DFT results

Task: estimate the DFT (LDA) result for trigonal ZnHgS2 in P3m1, trigonal (-3% biaxial strain in the (0001) plane).
Answer: average volume per atom 20.8 Å3/atom

Q: What does DFT-PBE give for tetragonal Ir5V3C2 in P4/mbm, tetragonal?
A: The average volume per atom is 12.7 Å3/atom.

Task: estimate the DFT-PBE result for tetragonal MoTiK2O6 in P4/mmm, tetragonal (at 15 GPa).
Answer: average volume per atom 11.4 Å3/atom

Task: estimate the DFT-r2SCAN result for rhombohedral Zr5C3Si2 in R-3m, rhombohedral (at 3 GPa).
Answer: average volume per atom 15.4 Å3/atom

Q: What does DFT (LDA) give for hexagonal SnHgAu2 in P-6m2, hexagonal?
A: The average volume per atom is 21.7 Å3/atom.

Q: What does SevenNet-0 (machine-learned potential) give for cubic zirconium silicate in F-43m, cubic?
A: The average volume per atom is 24.0 Å3/atom.
In experiments on ZrSiO4 (I41/amd), the volume is 10.95 Å³/atom (diffraction).

Task: estimate the vdW-DF2 result for CdI2-type titanium ditelluride.
Answer: average volume per atom 31.3 Å3/atom
When it is measured, the volume is 26.76 Å³/atom (diffraction).

Q: What does DFT (LDA) give for hexagonal ZnMg in P-6m2, hexagonal (+1.5% biaxial strain in the (0001) plane)?
A: The average volume per atom is 17.4 Å3/atom.